First-principles data

HfTi<sub>2</sub>N<sub>3</sub> (space group No. 11) by HSEsol → calculated energy gap 0.0 eV
PbGe<sub>2</sub>Cl<sub>6</sub> (space group No. 12) by LDA → calculated energy gap 2.5 eV
ordered In<sub>0.75</sub>Ga<sub>0.25</sub>N (space group No. 166) by HSE06 → calculated energy gap 1.4 eV
MgCdHg2Se4 (space group I-42m) by HSE06 → calculated energy gap 1.1 eV
Sc2Pt8P (space group P4/mmm) by r2SCAN → calculated energy gap 0.0 eV
Fe<sub>2</sub>Pd<sub>3</sub>Pt<sub>2</sub>Ni (space group No. 25) by LDA → calculated energy gap 0.0 eV
Sr2WTiO6 (space group C2/m), -0.8% uniaxial strain along [100] by HSE06 → calculated energy gap 0.0 eV
calcium titanate (space group No. 87) by HSE06 → calculated energy gap 5.1 eV; vs experimental value: CaTiO3 (Pnma): band gap = 3.3 eV (powder, diffuse reflectance)
ordered BaZr<sub>0.75</sub>Ti<sub>0.25</sub>O<sub>3</sub> (space group No. 123) by r2SCAN+rVV10 → calculated energy gap 2.2 eV
AgAlGeS<sub>4</sub> (space group No. 82), +1% [001] uniaxial strain by HSE06 → calculated energy gap 3.3 eV
ordered In<sub>0.25</sub>Al<sub>0.75</sub>N (space group No. 160) by SCAN+rVV10 → calculated energy gap 1.7 eV
CsInMo<sub>2</sub>O<sub>8</sub> (space group No. 164), -1.2% [11-20] uniaxial strain by PBEsol → calculated energy gap 4.1 eV
CrB-type scandium monosilicide, ε<sub>biax</sub> = +1% in the (100) plane by HSE12s → calculated energy gap 0.0 eV; vs experimental value: unstrained ScSi (Cmcm): band gap = 0 eV (metallic, no gap)
HfPtS<sub>4</sub> (space group No. 1), under 1.5 GPa pressure by r2SCAN0 → calculated energy gap 2.4 eV
Hf<sub>2</sub>ZrSe<sub>4</sub>Te<sub>2</sub> (space group No. 164), ε<sub>biax</sub> = +1.5% in the (0001) plane by LDA → calculated energy gap 0.0 eV
Nb<sub>3</sub>S<sub>5</sub>Se (space group No. 156), keeping the Re<sub>3</sub>S<sub>5</sub>Se lattice by HSE06+D3(BJ) → calculated energy gap 0.0 eV
Rb2LaBiS4 (space group P2/m), at 1 GPa by PBEsol → calculated energy gap 2.0 eV
copper cadmium germanium sulfide (space group No. 42) by HSE06 → calculated energy gap 1.7 eV; vs experimental value: Cu2CdGeS4 (orthorhombic wurtzite-like, Pmn21): band gap = 2.05 eV (quoted from earlier experiment)
Al<sub>6</sub>Te<sub>2</sub>Se<sub>3</sub>S (space group No. 156), ε<sub>biax</sub> = -1% in the (0001) plane by HSE06+D3 → calculated energy gap 1.5 eV
PdCo<sub>2</sub>RhO<sub>6</sub> (space group No. 146), R3-ordered, unlike-pair fraction 50% by PBEsol → calculated energy gap 0.0 eV
Nb3GeO6 (space group P6322), -0.8% biaxial strain in the (0001) plane by optPBE-vdW → calculated energy gap 0.0 eV
VSeSN3Cl2 (space group P-1) by r2SCANh → calculated energy gap 1.5 eV
Zr<sub>4</sub>Pd<sub>4</sub>In<sub>2</sub>BiSb (space group No. 82), ε<sub>biax</sub> = +0.5% in the (001) plane by r2SCAN → calculated energy gap 0.5 eV
Y<sub>2</sub>Ni<sub>2</sub>Si (space group No. 71) by mBEEF → calculated energy gap 0.0 eV